Simulation summary

Cs2O (Pnnm) by DFT (PBEsol) -> computed smallest direct gap 1.242 eV [lab value: Cs2O (R-3m): smallest direct gap 2.2 eV (powder, 4.2 K, optical absorption)]
Al2Se5 (C2/m) by HSE06+D3 -> computed smallest direct gap 2.414 eV
KLiCdS2 (C2/m) by r²SCAN50+SOC -> computed smallest direct gap 5.487 eV
rock salt PbS, ε_biax = +1% in the (110) plane, all other strains zero by PBEsol+SOC (remark: doubtful: the gap is so narrow that the bands may be crossed or inverted) -> computed smallest direct gap 0.182 eV [lab value: unstrained PbS (rocksalt, Fm-3m): smallest direct gap 0.41 eV (300 K, direct)]
C18H16N2O4 (P-1), at 1.5 GPa by HISS -> computed smallest direct gap 3.774 eV, hole mass (harmonic mean over directions) 2.628 m_e
HfO2 (Pnma) by DFT (PBEsol) -> computed smallest direct gap 4.625 eV [lab value: HfO2 (phase not stated): smallest direct gap 5.9 eV]
CaTiP2O8 (C2/m) by PBEsol+U -> computed smallest direct gap 2.847 eV
ordered Cs0.5Rb0.5PbBr3 (P4/mmm) by DFT-LDA -> computed smallest direct gap 1.504 eV
beta-tridymite SiO2 (P63/mmc) by DSH -> computed smallest direct gap 10.56 eV [lab value: SiO2 (P42/mnm): optical gap 8.75 eV (single crystal, 290 K, optical absorption threshold)]
ordered Ga0.25Al0.75Sb0.25As0.75 (P3m1), ε_biax = +2.4% in the (0001) plane, all other strains zero by SCAN0 -> computed smallest direct gap 1.287 eV
tetragonal AgInS2, uniaxial [110] strain of -1.5%, laterally clamped by HSE06 hybrid DFT -> computed smallest direct gap 1.566 eV, hole mass (harmonic mean over directions) 0.436 m_e [lab value: unstrained AgInS2 (chalcopyrite, I-42d): band gap 1.87 eV (direct)]
InAsO4 (P21/c) by vdW-DF-cx -> computed smallest direct gap 0.440 eV
As4S3 (R-3m) by HSE06+D3(BJ) -> computed smallest direct gap 0.305 eV
M'-LuTaO4 (P2/c) by DFT (PBEsol) -> computed smallest direct gap 4.318 eV
ordered Mg0.6Zn0.4Te (Cm), in the Cd3Zn2Te5 lattice by HSE06 hybrid DFT -> computed smallest direct gap 2.729 eV
C4H10Cl2N10Zn (C2/c) by PBEsol+D3(BJ) -> computed smallest direct gap 4.436 eV
MgZn5S4Se2 (P3m1) by HSE06 hybrid DFT -> computed smallest direct gap 2.709 eV, hole mass (harmonic mean over directions) 0.463 m_e
ordered Ba1.5Ca0.5HfS4 (P-3m1) by HSE06 hybrid DFT -> computed smallest direct gap 3.204 eV, hole mass (harmonic mean over directions) 0.887 m_e
Ga2AlP3 (Cm), under 4 GPa by DFT (PBEsol) -> computed smallest direct gap 1.544 eV
SnGe6Si (Amm2) by HSE06 hybrid DFT -> computed smallest direct gap 0.249 eV
ordered RhAsTe0.75Se0.25 (R3) by mBEEF -> computed smallest direct gap 1.169 eV
MgAl2S4 (R-3m) by HSE06+D3 -> computed smallest direct gap 3.300 eV, shear modulus (Hill average) 19.51 GPa, Young's modulus (Hill average) 49.59 GPa, elastic constant C11 114.8 GPa, elastic constant C12 40.95 GPa, elastic constant C13 9.94 GPa [lab value: MgAl2S4 (Pnma): band gap 4.14 eV (single crystal, 300 K, optical energy gap)]
AsCl3 (R-3) by evGW0@PBEsol -> computed smallest direct gap 6.808 eV
ordered SrSe0.25Te0.75 (Cmmm), under uniaxial strain of -1.2% in the [100] direction by HSE06 hybrid DFT -> computed smallest direct gap 2.506 eV, hole mass (harmonic mean over directions) 0.377 m_e, energy relative to the unstrained cell 0.676 meV/atom, uniaxial stress, positive in tension -0.624 GPa
Sc4AsP3S8Se8 (C2) by DFT (PBEsol) -> computed smallest direct gap 0.694 eV
ordered BeSnP1.5Sb0.5 (C2) by GW (G0W0 from HSE06) -> computed smallest direct gap 1.294 eV
4H-SiC (P63mc), +3.6% shear strain between [1-100] and [0001] by DD-r²SCANH -> computed smallest direct gap 4.618 eV [lab value: unstrained SiC (3C, F-43m): smallest direct gap 6.0 eV (298 K)]
α-tetrathiafulvalene (C6H4S4) by GW (G0W0 from r²SCAN) -> computed smallest direct gap 3.137 eV
ordered PbMg0.5Cd0.5SnSe3 (C2), -1% (010) biaxial strain by BEEF-vdW -> computed smallest direct gap 0.427 eV
Sn3Ge4Si3 (Imm2), -0.75% biaxial strain in the (001) plane by HSE06 hybrid DFT -> computed smallest direct gap 0.799 eV, energy relative to the unstrained cell 1.153 meV/atom, mean in-plane stress, positive in tension -0.947 GPa
C8H10 (Pbca) by HSEsol -> computed smallest direct gap 6.988 eV
beta-AgAlO2 by M08-SO -> computed smallest direct gap 5.335 eV